Calculated properties

formula  space group  case  method  remark  result  experiment
B20 FeSi  -  ε_[111] = +0.8%, uniaxial  SevenNet-0 (machine-learned potential)  -  lowest optical phonon at the zone centre (negative if imaginary) 113.0 cm⁻¹  -
HfZrTiN3  C2/m  ε_biax = -0.5% in the (001) plane  DFT (r2SCAN)  -  lattice constant a 11.94 Å; lattice constant b 3.080 Å; lattice constant c 7.581 Å; density 9.033 g/cm³; mean distance to the nearest neighbour 2.196 Å; shortest distance from Zr to its first shell of neighbours 2.234 Å  -
InSbSTe2  -  ultrathin sheet  DFT (PBEsol)  doubtful  ionization energy 5.33 eV  -
In2SeS  P-6m2  ε_biax = +0.8% in the (0001) plane  PBE+D3(BJ)  -  mean electron effective mass 0.09 m_e  -
PbSi3C  C2/m  -  DFT (LDA)  -  volume 17.4 Å³/atom  -
AgIn  C2/m  -  DFT (r2SCAN)  -  volume 21.0 Å³/atom  -
cubic perovskite LaAlO3  -  ε_biax = +1% in the (111) plane  DFT (r2SCAN)  -  volume 11.0 Å³/atom  unstrained LaAlO3 (Pm-3m): volume = 11.08 Å³/atom (diffraction)
Al2PAs  R3m  ε_biax = +2% in the (0001) plane  DFT (PBEsol)  without LO-TO splitting  highest zone-center phonon frequency 410 cm-1  -
TaNbN2  P-6  -  DFT (PBEsol)  doubtful: it includes the strain energy of another functional's geometry  formation energy -1.36 eV/atom  -
GaAlN2  Cm  -  hybrid DFT (HSE06)  -  theoretical band gap 4.41 eV  -
AgCu5I6  Pm  +0.75% uniaxial strain along [010]  PBE+D3+SOC  -  hole mass (harmonic mean over directions) 0.392 m_e  -
Na5PF2  P4/mmm  P = 6 GPa  r2SCAN+D3(BJ)  -  change in volume -18.67 %  -